Simulation summary

Compound  Space group  System  Theory  Remark  Result  experiment
Cr6RuIrN2  P4/mmm  +1% isotropic strain within the (001) plane  MACE-MPA-0 (machine-learned potential)  -  cell volume per atom 11 Å³ per atom  -
ordered Zn0.25Cd0.75S  Cm  -  DFT-PBEsol  -  a 14.91 Å; unit cell dimension b 4.020 Å; c-axis length 6.990 Å; crystallographic density D_x 4.755 g/cc; nearest-neighbor distance averaged over all atoms 2.420 Å; conventional unit-cell parameter β 117.8 °  -
ordered P2Se0.5S2.5  Cm  under an applied pressure of 2 GPa  PBE+D3(BJ)  -  a 12.28 Å; unit cell dimension b 3.401 Å; c-axis length 8.553 Å; crystallographic density D_x 3.383 g/cc; nearest-neighbor distance averaged over all atoms 2.241 Å; shortest Se–neighbor distance in the first coordination shell 2.422 Å  -
VNb3P4  Pmm2  -  DFT-r2SCAN  doubtful  electronic DOS in a window of about ±0.2 eV centered on the Fermi energy 0.244 states/eV per atom  -
ordered LiTa0.5Nb0.5O3  R-3  -  HSE06@PBE  -  computed E_g 4.7 eV  -
Sc2Ti2S7  C2/m  -  MACE-MPA-0 (machine-learned potential)  -  formation energy from the elements -1.4 eV/atom  -
rock salt magnesium oxide  -  under an applied pressure of 20 GPa  PET-OMAD-S+D3(BJ) (machine-learned potential)  -  cell volume per atom 8 Å³ per atom  MgO (Fm-3m) at ambient pressure: volume 9.35 Å³/atom (300 K, diffraction)
CuAu-I ordered Ga0.5In0.5As  -  under an applied pressure of 1.5 GPa  DFT-PBEsol  -  lowest zone-centre optic mode frequency (negative when imaginary) 53.76 1/cm  -
zinc blende gallium arsenide  F-43m  -  PBE+D3(BJ)  -  cell volume per atom 23 Å³ per atom  volume 22.59 Å³/atom (diffraction)
W2MoC2Si  Amm2  -  vdW-DF-cx  doubtful: it includes the strain energy of another functional's geometry  formation energy from the elements -0.1 eV/atom  -
GaTaAs2Br2  Pm  -  PBE+D3(BJ)  doubtful  harmonic mean of the directional hole effective masses 0.603 m_e  -
PbMg2SSe2  P-3m1  in the PbCd2SSe2 lattice  HSEsol  -  computed E_g 1.8 eV  -
Bi2SbS3  P3m1  -  PET-OMat-S (machine-learned potential)  doubtful: it includes the strain energy of another functional's geometry  formation energy from the elements -0.2 eV/atom  -
LAO (LaAlO3)  P3m1  -  DFT-HSE06  -  computed lowest direct bandgap 3.885 eV  LaAlO3 (R-3c): band gap 5.6 eV (single crystal, optical measurement)
ordered Zr0.25Ti0.75O2  Cmmm  -  MACE-MPA-0 (machine-learned potential)  -  cell volume per atom 11 Å³ per atom  -
ordered Sn0.25Si0.25Ge0.5  P-4m2  -  PET-OMat-S (machine-learned potential)  -  cell volume per atom 26 Å³ per atom  -
lutetium scandate (LuScO3)  R3m  -  MACE-MPA-0 (machine-learned potential)  without LO-TO splitting  highest-frequency Γ mode without LO–TO splitting 566 1/cm  -
CdSeMoO6  -  ultrathin sheet, both in-plane lattice constants changed by +3%  DFT-PBEsol  -  computed lowest direct bandgap 3.364 eV  -
Sr2H2ClBr  P4mm  +6.75% [110]/[001] shear strain  rev-vdW-DF2  -  elastic strain energy 7.633 meV per atom; shear stress component 1.773 GPa  -
BaPbHfZrO6  Pmmm  uniaxial ε_[010] = +2%, ε_⊥ = 0  DFT-PBEsol  doubtful  effective mass of electrons 0.68 m_e  -
Sr2OBr2  Cmmm  -  SCAN  doubtful: it includes the strain energy of another functional's geometry  formation energy from the elements -2.6 eV/atom  -
TiNbSi2  Pmmm  -1.5% uniaxial strain along [010]  DFT (LDA)  -  longest Nb–neighbour distance in the first coordination sphere 2.886 Å; mean transverse strain ε_trans 0.629 %  -
GeC3O8  C2  -  MACE-MPA-0+D3(BJ) (machine-learned potential)  -  cell volume per atom 9 Å³ per atom  -
SrSn3O4  Cm  -  rev-vdW-DF2  -  formation energy from the elements -1.7 eV/atom  -